| formula | symmetry | case | theory | result | observed |
|---|---|---|---|---|---|
| zirconium ruthenium phosphide | Pnma, no. 62 | (010) surface, 3.9 Å film | DFT-PBEsol | vacuum work function 4.08 eV | - |
| L10 NiFe | P4/mmm | - | DFT-PBEsol | electronic DOS in a window of about ±0.2 eV centered on the Fermi energy 0.638 states/eV per atom; average Fermi velocity 4.694 10⁵ m/s; DOS spin polarization near E_F -47.93 %; highest spin magnetic moment among all atomic sites 2.695 Bohr magnetons | NiFe (alloy, Fm-3m): ordered moment = 2.6 μB (for Fe, neutron diffuse scattering) |
| Ge2BiSbTe5 | Cm, no. 8 | (010) surface, 9.2 Å film | DFT-PBE | E_vac − E_CBM 4.49 eV | - |
| ZrGeTe4 | Cmc21 | Bi substituting for Te (site 1 of 4), 1 in 24 | r2SCAN+D3(BJ) | calculated widest band gap in the vicinity of the Fermi level 0.277 eV; calculated HOMO-LUMO energy gap ΔE_HL 0.000 eV | ZrGeTe4 (Cmc21): optical gap = 0.5 eV (roughly, an indirect gap, at room temperature, from a Tauc plot, on bulk flakes) |